Calculated properties

compound	space group	system	functional	result	measured
Zr2Se	P63/mmc	-	PBEsol	volume 21 Å³/atom	Zr2Se (Pnnm): volume = 19.98 Å³/atom (diffraction)
MoV5	P-3m1	-1.2% biaxial strain in the (0001) plane	r2SCAN	frequency of the lowest Γ-point optical mode (negative values denote imaginary frequencies) 186.8 cm^-1	-
Hg2Cd3MgS6	P3m1	+1.6% uniaxial strain along [11-20], other dimensions held	SevenNet-l3i5+D3(BJ) (machine-learned potential)	frequency of the lowest Γ-point optical mode (negative values denote imaginary frequencies) 19.24 cm^-1	-
Ga3AuSc3Si2	P-62m	-	PBEsol	K0 102 GPa	-
NbB4	Immm	-	HSE06	frequency of the lowest Γ-point optical mode (negative values denote imaginary frequencies) 315.1 cm^-1	-
KRhSe2	R-3m	-	TM	volume 22 Å³/atom	-
ordered Ta0.5Nb0.5OBr2I	Cm	+1.6% uniaxial strain along [001]	r2SCAN+D3(BJ)	frequency of the lowest Γ-point optical mode (negative values denote imaginary frequencies) -121.4 cm^-1	-
ordered K2PbSTe0.5Se0.5	Pm	-	r2SCAN	volume 38 Å³/atom	-
ZnPdZr4	P4/mmm	-	PBEsol	frequency of the lowest Γ-point optical mode (negative values denote imaginary frequencies) 87.26 cm^-1; basal-plane resistivity due to electron-phonon scattering at 300 K 30.89 micro-ohm cm; c-axis ρe-ph at 300 K 57.17 micro-ohm cm; electron-phonon coupling constant λ 0.490; electron mean free path at 300 K 4.279 nm	-
Co4Ti3Al	Im-3m	on the lattice of Co4Ti3Fe	vdW-DF-cx	total magnetic moment per atom 0.2 Bohr magnetons per atom	-
Pt5IrNb2	I4/mmm	-3% uniaxial strain along [100]	PET-OMat-S (machine-learned potential)	frequency of the lowest Γ-point optical mode (negative values denote imaginary frequencies) 48.65 cm^-1	-
AlRuMg	Pmmm	-	HISS	aggregate compressional wave velocity VP 6.265 km s⁻¹; transverse wave speed cT in a polycrystalline solid 3.511 km s⁻¹; Debye temperature (elastic) 443.0 K	-